According to r²SCAN, LiNa<sub>2</sub>BN<sub>2</sub> (C2/m, No. 12) has a mean atomic volume of 11.8 A^3/atom. According to r2SCAN+U+rVV10, SnMnGe<sub>2</sub>Br<sub>8</sub> (P-1, No. 2) has a mean atomic volume of 30.6 A^3/atom. According to r²SCAN, In<sub>4</sub>Ti<sub>2</sub>Sc (I4/mmm, No. 139) has a mean atomic volume of 21.2 A^3/atom. According to r²SCAN, HfMg<sub>14</sub>Sb (Amm2, No. 38) has a mean atomic volume of 22.3 A^3/atom. According to r2SCAN+rVV10, ordered Cs<sub>0.75</sub>Rb<sub>0.25</sub>Cl (Cmmm, No. 65) has a mean atomic volume of 39.9 A^3/atom. According to r²SCAN, Co<sub>6</sub>ZrGe<sub>6</sub> (P6/mmm, No. 191) has a mean atomic volume of 12.9 A^3/atom. In experiments on it, the volume is 13.32 Å³/atom (diffraction). At the r²SCAN level, Ir<sub>6</sub>RhLa<sub>12</sub> (R-3, No. 148) shows a mean atomic volume of 30.6 A^3/atom. According to r2SCAN+rVV10, C14H14Au2Cl2FeO2 (P-1) has a mean atomic volume of 10.9 A^3/atom.